{"compound": "O3-LiCoO2", "experiment": "shear modulus = 80 GPa (pulse-echo ultrasound), Young's modulus = 198 GPa (pulse-echo ultrasound)", "method": "r2SCAN+U", "G [GPa]": 105, "Young's modulus (Y) [GPa]": 260}
{"compound": "Li4ScF7", "space_group": "F-43m", "method": "DFT-r2SCAN", "G [GPa]": 17, "Young's modulus (Y) [GPa]": 47}
{"compound": "ordered BaGe2.5Si1.5O9", "space_group": "P-6", "method": "r2SCAN+rVV10", "G [GPa]": 61, "Young's modulus (Y) [GPa]": 157}
{"compound": "Rb3(PF6)2I", "space_group": "R-3c", "method": "r2SCAN+rVV10", "G [GPa]": 3.1, "Young's modulus (Y) [GPa]": 8.7}
{"compound": "AgTaO3", "space_group": "R-3c", "method": "DFT-r2SCAN", "G [GPa]": 81, "Young's modulus (Y) [GPa]": 214}
{"compound": "NaMgCoH6", "space_group": "P3m1", "method": "DFT-r2SCAN", "G [GPa]": 9.1, "Young's modulus (Y) [GPa]": 23.6}
{"compound": "Pr2CoGaO6", "space_group": "R-3", "method": "r2SCAN+U", "G [GPa]": 92, "Young's modulus (Y) [GPa]": 240}
{"compound": "LiAlH4", "space_group": "Cmmm", "method": "DFT-r2SCAN", "G [GPa]": 31, "Young's modulus (Y) [GPa]": 73}
{"compound": "rock-salt SnTe", "space_group": "Fm-3m", "experiment": "shear modulus = 20.8 GPa (isotropic average of measured elastic constants), Young's modulus = 51.2 GPa (ultrasonic pulse echo)", "method": "r2SCAN+rVV10", "G [GPa]": 32, "Young's modulus (Y) [GPa]": 78}
{"compound": "SmLuO3", "space_group": "P63cm", "method": "DFT-r2SCAN", "G [GPa]": 66.5, "Young's modulus (Y) [GPa]": 173}
{"compound": "CaCd2P2", "space_group": "P-3m1", "method": "DFT-r2SCAN", "G [GPa]": 38, "Young's modulus (Y) [GPa]": 95}
{"compound": "PrPd2Al3", "space_group": "P6/mmm", "method": "DFT-r2SCAN", "G [GPa]": 61, "Young's modulus (Y) [GPa]": 157}
{"compound": "SrBeF4", "space_group": "I41/a", "method": "DFT-r2SCAN", "G [GPa]": 33.7, "Young's modulus (Y) [GPa]": 88.8}
{"compound": "HfFeC2", "space_group": "Amm2", "method": "DFT-r2SCAN", "G [GPa]": 109.3, "Young's modulus (Y) [GPa]": 284}
{"compound": "M-fergusonite SmNbO4", "method": "DFT-r2SCAN", "G [GPa]": 57, "Young's modulus (Y) [GPa]": 151}
{"compound": "δ-BiB3O6", "method": "DFT-r2SCAN", "G [GPa]": 115, "Young's modulus (Y) [GPa]": 274}
{"compound": "LiGaH4", "space_group": "I-4", "method": "r2SCAN+rVV10", "G [GPa]": 2.3, "Young's modulus (Y) [GPa]": 6.2}
{"compound": "Cs3AuTe2", "space_group": "R-3c", "method": "r2SCAN+rVV10", "G [GPa]": 2.4, "Young's modulus (Y) [GPa]": 6.7}
{"compound": "NaInSnO4", "space_group": "Pnma", "method": "DFT-r2SCAN", "G [GPa]": 59, "Young's modulus (Y) [GPa]": 151}
{"compound": "Mg3MoO6", "space_group": "R3", "method": "r2SCAN+U", "G [GPa]": 79.8, "Young's modulus (Y) [GPa]": 203}
{"compound": "LiScF4", "space_group": "P2/c", "method": "DFT-r2SCAN", "G [GPa]": 28.2, "Young's modulus (Y) [GPa]": 71.4}
{"compound": "PbZr(PO4)2", "space_group": "I-4m2", "method": "DFT-r2SCAN", "G [GPa]": 42, "Young's modulus (Y) [GPa]": 116}
{"compound": "YPd2In", "space_group": "P63/mmc", "method": "DFT-r2SCAN", "G [GPa]": 34, "Young's modulus (Y) [GPa]": 91}
{"compound": "Li6O2(O2)", "space_group": "C2/m", "method": "DFT-r2SCAN", "G [GPa]": 57, "Young's modulus (Y) [GPa]": 138}
{"compound": "RbF3", "space_group": "Cmcm", "method": "r2SCAN+rVV10", "G [GPa]": 10.7, "Young's modulus (Y) [GPa]": 28.4}
{"compound": "NaCaTi2SiO6(PO4)", "space_group": "C2", "method": "DFT-r2SCAN", "G [GPa]": 68, "Young's modulus (Y) [GPa]": 171}
{"compound": "altaite (PbTe)", "experiment": "shear modulus = 22.6 GPa, Young's modulus = 54.1 GPa (300 K, from measured sound speeds, ultrasonic pulse-echo)", "method": "r2SCAN+rVV10", "G [GPa]": 28, "Young's modulus (Y) [GPa]": 69}
{"compound": "Tl4Sn2SiO3(PO4)2", "space_group": "P21", "method": "r2SCAN+rVV10", "G [GPa]": 8.4, "Young's modulus (Y) [GPa]": 22.6}
{"compound": "Th2Zr3Si4", "space_group": "P21/c", "method": "DFT-r2SCAN", "G [GPa]": 76, "Young's modulus (Y) [GPa]": 188}
{"compound": "DyIr3B2", "space_group": "P6/mmm", "method": "DFT-r2SCAN", "G [GPa]": 136, "Young's modulus (Y) [GPa]": 348}
{"compound": "Na3TbCl6", "space_group": "R-3", "method": "DFT-r2SCAN", "G [GPa]": 9.9, "Young's modulus (Y) [GPa]": 24.9}
{"compound": "NaBi2InO6", "space_group": "P21", "method": "DFT-r2SCAN", "G [GPa]": 52, "Young's modulus (Y) [GPa]": 133}